crystal, space group, system, method, remark, result, experiment
NbS7SeW3, P3m1, -, optB88-vdW, -, mean density of states in a window of roughly ±0.4 eV centred on EF 0.191 states/eV per atom, -
hexagonal gadolinium oxide, P-3m1, -1% biaxial strain in the (0001) plane, HSE06 hybrid DFT, "doubtful: the k-points may have missed a band edge, or a crossing of bands", computed bandgap energy 5.59 eV, unstrained Gd2O3 (Ia-3): band gap = 5.2 eV
CaSi2, P4132, -, DFT (PBEsol), -, shear modulus (VRH average) 19.48 GPa; Young's modulus (Voigt–Reuss–Hill average) 53.28 GPa; C11 76.14 GPa; C12 62.52 GPa; C44 38.02 GPa; Poisson's ratio from the Hill-averaged bulk and shear moduli 0.368, -
vacancy-ordered double perovskite cesium hexachloroplumbate(IV), -, +2.25% uniaxial strain along [111], DFT (PBE), doubtful, hole effective mass (harmonic mean over directions) 2.167 m_0, -
MgZn3O4, Amm2, -, GW (G0W0@PBEsol), -, computed bandgap energy 2.51 eV, "Mg0.25Zn0.75O (alloy, wurtzite, P63mc): band gap = 3.8 eV (film, 300 K, optical absorption)"
Hf3Co4Ni2Si6, F222, -0.5% biaxial strain in the (001) plane, DFT (PBE), -, mean density of states in a window of roughly ±0.4 eV centred on EF 0.626 states/eV per atom, -
Co4Mn3P4W, Pm, -, DFT (PBE), -, minimum first-shell distance around Co 2.189 Å; first-shell Co bond distance (max.) 2.733 Å, -
AgAsPb, P4_2/mmc, -, r2SCAN+SOC, -, mean density of states in a window of roughly ±0.2 eV centred on EF 0.227 states/eV per atom, -
Bi3LiO8V2, Cm, -, PBE+U, -, E_form -1.85 eV per atom, -
ordered Mg0.2Zn0.8O, C2/m, -1.5% biaxial strain in the (001) plane, DFT (PBEsol), -, computed Eg^dir 1.680 eV, "Mg0.2Zn0.8O (alloy, Fm-3m): smallest direct gap = 4.73 eV (film, abstract says band gap)"
SiTi, I-4m2, -, DFT (PBEsol), -, E_form -0.35 eV per atom, SiTi (Pnma): formation enthalpy = -143 kJ/mol (mass spectrometry)
O2SeSnTi, Pmm2, at 10 GPa, DFT (PBEsol), -, first-shell Se bond distance (max.) 2.743 Å; change in cell volume -14.82 %, -
ordered Zr0.5Hf0.5N, P4/mmm, on the lattice of ZrTiN2, revTPSS, -, mean density of states in a window of roughly ±0.2 eV centred on EF 0.287 states/eV per atom; mean Fermi speed 10.65 10⁵ m/s, -
Sn2GeSeTe2, P3m1, +0.5% biaxial strain in the (0001) plane, DFT-LDA, doubtful: the gap is so narrow that the bands may be inverted, hole effective mass (harmonic mean over directions) 0.155 m_0, -
Br6Cd2Zn, P-3m1, -, PBE+D3(BJ), -, mean atomic volume 27.8 Å^3/atom, -
Zr5Al2C3, R-3m, -, PET-MAD-S 1.6 (machine-learned potential), without LO-TO splitting, highest phonon wavenumber at q = 0 (without LO–TO splitting) 606 1/cm, -